First-principles data

Mo3Ru2Ni in P-6m2, neutral Ni vacancy, 54-atom cell, from the pure elements by DFT-HSE06 (remark: doubtful: it includes the strain energy of another functional's geometry) → E_form 2.0 eV
Sb4Te3 in R-3m, Hf_Sb (6-fold site), 1 out of 16 by r²SCAN+SOC (remark: doubtful: it includes the strain energy of another functional's geometry) → substitutional energy -1.6 eV
AlAu2Zr(110) surface in Fm-3m, d_slab = 7.0 Å by DFT-HSE06 (remark: doubtful: it includes the strain energy of another functional's geometry) → surface energy σ 1.4 J/m²
CrBr2(001) surface in P42/mnm, d_slab = 7.5 Å by HISS → largest atomic spin magnetic moment 3.840 μ_B
In2Rh(101) surface in I4/mcm, d_slab = 10.7 Å by v2-sregTM → work function Φ 4.4 eV
LiI in Fm-3m by evGW0@r²SCAN → calculated direct gap Eg,dir 6.495 eV [observed: band gap 6.4 eV]
Y2ScAu in Imm2, (100) surface, 3.6 Å film by SCAN+rVV10 → mean density of states in a window of roughly ±0.2 eV centred on EF 1.809 states/eV per atom
ZrYAs in I4/mmm by DFT-PBEsol → stiffness matrix element C33 203.3 GPa, stiffness matrix element C44 62.47 GPa, Poisson's ratio νH in the Hill approximation 0.264, polycrystalline longitudinal sound velocity 5.152 km/s, transverse elastic wave velocity in the polycrystal 2.919 km/s, Debye temperature from elastic constants 348.4 K
Pd5La3Si in C2/m, Cu_Pd (12-fold site), 1 out of 20 by DFT-r2SCAN → mean density of states in a window of roughly ±0.4 eV centred on EF 0.482 states/eV per atom
CuMoTi in P4/nmm, Cu_Ti[0], cell size N_atoms = 24 by HISS → mean density of states in a window of roughly ±0.4 eV centred on EF 0.442 states/eV per atom
Sc2SbTe in P4/mmm, Se substituting for Te, 1 in 8 by SevenNet-0 (machine-learned potential) → substitutional energy -0.8 eV
W5Ta4 in P-3m1 by EAM (force field) → lowest zone-center optical phonon frequency (negative if imaginary) 88.62 cm⁻¹
In5NP3As in Cm, (010) surface, 4.0 Å film by DFT-r2SCAN → ionization potential 5.6 eV
TiFe3Bi3PbO12 in P1, Pb_Bi[0] (site 2 of 3), cell size N_atoms = 40 by DFT-PBEsol (remark: not the ground state; doubtful: the cell isn't fully relaxed) → total spin magnetic moment of the cell 28.74 μ_B, largest atomic spin magnetic moment 3.592 μ_B
Cu2MnMgS4(100) surface in I-42m, d_slab = 5.3 Å by DFT (LDA) (remark: doubtful: it includes the strain energy of another functional's geometry) → surface energy σ 1.1 J/m²
epsilon-FeSi-type NiSi, Ir_Si, 1 out of 16 by DFT-HSE06 (remark: doubtful: it includes the strain energy of another functional's geometry) → substitutional energy -1.7 eV
SnZrS2Se2 in P-1, Ga_Sn, 1 out of 4 by HSE06+D3(BJ) → calculated HOMO-LUMO gap 0.000 eV
TaBiBa2O6 in C2/m, Ru_Bi, 1 out of 4 by B3LYP → calculated maximum gap around the Fermi energy 2.166 eV, calculated HOMO-LUMO gap 2.166 eV, total spin magnetic moment of the cell 1 μ_B, largest atomic spin magnetic moment 0.691 μ_B [observed: TaBiBa2O6 (R-3): band gap 3.2 eV (film, 40 nm, optical absorption)]
Zn4S3Se in R3m, Cu_Zn (site 3 of 4), 1 out of 16 by DFT-PBEsol → substitutional energy 1.7 eV
Sn2PdCo(10-10) surface in P-3m1, d_slab = 6.8 Å by DFT-r2SCAN (remark: doubtful: it includes the strain energy of another functional's geometry) → surface energy σ 1.2 J/m²
NiPd6Rh in P4/mmm, Cu_Rh, 1 out of 4 by optPBE-vdW → mean density of states in a window of roughly ±0.4 eV centred on EF 1.586 states/eV per atom, DOS spin polarization near EF -21.97 %, total spin magnetic moment of the cell 10.81 μ_B, largest atomic spin magnetic moment 0.862 μ_B
VTiO4(010) surface in P21/m, d_slab = 11.0 Å by LDA+U → net spin moment 0.2 μB per atom
Ba3As2P in P-62m, P_As[0], 36-site supercell, all Δμ = 0 relative to the elemental phases by optB88-vdW (remark: doubtful: it includes the strain energy of another functional's geometry) → E_form 0.1 eV
ZnCu2Zr2 in P4/mbm by r²SCAN+SOC → mean density of states in a window of roughly ±0.4 eV centred on EF 0.831 states/eV per atom